[GAM] Al2 Cu1 Ir4 Mn1 [P4/mmm], on the lattice of MnIr4CuGa2 (remark: doubtful): magnetic moment = 0.00 μB/atom
[r2SCAN+D3(BJ)] C2 F6 Hg2 O6 S2 [P1̄], at 3 GPa: volume = 12.7 Å³/atom [measured: C2 F6 Hg2 O6 S2 (P-1) at ambient pressure: volume 15.53 Å³/atom (diffraction)]
[rev-vdW-DF2] Nb1 Sn2 Te8 Zr1 [Pm]: volume = 31.0 Å³/atom
[DFT-PBEsol] La2PtCuAl4 [Amm2]: density = 6.577 g/cm³, mean distance to the nearest neighbour = 2.642 Å, lattice constant a = 6.967 Å, lattice constant b = 4.184 Å, lattice constant c = 11.16 Å, mean distance from the La site to its first shell of neighbours = 3.462 Å
[DFT-PBEsol] Si3 Ti2 [P4̄c2]: volume = 16.3 Å³/atom
[LDA (VWN)] Co1 Pt1 Y2 [P4/mmm], on the lattice of Y2CoNi: calculated band gap = 0.00 eV
[DFT-r2SCAN] KNbO3 [Amm2], +3% shear strain between [001] and [100] (remark: doubtful: the cells may differ in a second way, such as a distortion that only some of them made, so their differences needn't come from the stated change): electron effective mass = 0.58 m_e
[DFT-HSE06] CdZn3Se3Te [Ima2]: formation energy = -0.75 eV/atom
[DFT-r2SCAN] HfGe2Si3N8 [Cc]: formation energy = -0.92 eV/atom
[DFT-r2SCAN] NbAu [P4/mmm], -1% biaxial strain in the (001) plane: volume = 17.3 Å³/atom
[r2SCAN+rVV10+SOC] C6 Cl4 Os2 S6 [C2/m], at 2 GPa: calculated smallest direct gap = 2.084 eV
[PET-OMat-S (machine-learned potential)] Ge1 Pt1 Sn2 Sr1 [I4mm] (remark: without LO-TO splitting): highest zone-center phonon = 199 cm-1
[r2SCAN+D3(BJ)] At1 Cl3 Si1 [Pmn2₁], on the lattice of SiBr3At (remark: doubtful): hole mass (harmonic mean over directions) = 3.136 m_e
[MACE-MPA-0 (machine-learned potential)] Co3 Ir1 [Immm]: volume = 12.2 Å³/atom
[DFT-HSE06] rock-salt SnSe [Fm3̄m]: volume = 27.0 Å³/atom [measured: volume 27.27 Å³/atom (diffraction)]
[N12] Ir2 La1 Zn2 [I4/mmm]: calculated band gap = 0.00 eV